Simulation summary

Crystal  Space group  Method  Bulk modulus B [GPa]  lab value
BaCu2Sb2Sr  #164  r2SCAN+rVV10  54  -
CaFe2O4  #63  r2SCAN+U  178  CaFe2O4 (Pnma): bulk modulus = 159 GPa (single crystal, single-crystal X-ray diffraction under pressure)
Ca4O11Ti4  #6  r2SCAN+U  143  -
Au3In4Sr  #123  r2SCAN  70  -
AuBa4Sb2  #166  r2SCAN+rVV10  31  -
YBiFe6(BO3)8  P2  r2SCAN+U  180  -
AuCa6Zn5  #65  r2SCAN  40  -
V3W5  #123  r2SCAN  274  -
CoCs2F6K  #71  r2SCAN+U  41  -
RhPt3Al4  R3  r2SCAN  201  -
Ge2PbSr2  #65  r2SCAN  41  -
Ga5NiSc  #123  r2SCAN  98  -